Computed values

Within DFT-PBEsol, CdSn4Se5 (space group I4) is found to have a cell length a of 9.307 Å and a lattice constant c of 5.916 Å. Within DFT (r2SCAN), Al7P2As5 (space group Cm) is found to have a cell length a of 17.32 Å, a cell parameter along the b axis of 3.974 Å and a lattice constant c of 9.733 Å. In the lab, Ba3Ge4 (Cmmm) shows a = 11.799, b = 12.21, c = 12.097 Å (diffraction, on the paper's own axes). Within DFT-PBEsol, Ba3Ge4 (space group No. 65) is found to have a cell length a of 11.66 Å, a cell parameter along the b axis of 12.12 Å and a lattice constant c of 12.03 Å. Zr3Co2Au (space group No. 123) was studied in DFT-PBEsol, where its cell length a equals 3.112 Å and its lattice constant c equals 10.32 Å. Within DFT (r2SCAN), a Zn-for-Ga substitution (Zn_Ga) in half-Heusler LiGaSi (1 of 16 replaced) is found to have a cell length a of 5.823 Å, a doped-site bond distance d_avg, averaged over the 8 nearest neighbours of 2.466 Å and a relative variation of the volume per atom of -0.388 %. A La-for-Hf substitution (La_Hf) in HfSi2C3 (space group No. 44) (1 of 9 replaced) was studied in DFT (r2SCAN), where its cell length a equals 3.216 Å, its cell parameter along the b axis equals 9.960 Å, its lattice constant c equals 4.554 Å, its doped-site bond distance d_avg, averaged over the 4 nearest neighbours equals 2.403 Å and its relative variation of the volume per atom equals 1.153 %. In the lab, K2AuSb (Cmcm) shows a = 10.459 Å (powder diffraction, on the paper's own axes). Within DFT (r2SCAN), K2AuSb (space group No. 63) is found to have a cell length a of 10.47 Å, a cell parameter along the b axis of 7.896 Å and a lattice constant c of 6.576 Å. Sc2PtSn (space group No. 123) was studied in DFT (r2SCAN), where its cell length a equals 3.296 Å, its lattice constant c equals 7.500 Å, its ρ_calc equals 8.231 g/cc, its average nearest-neighbour interatomic distance equals 2.920 Å and its minimum atomic pair distance r_min equals 2.842 Å.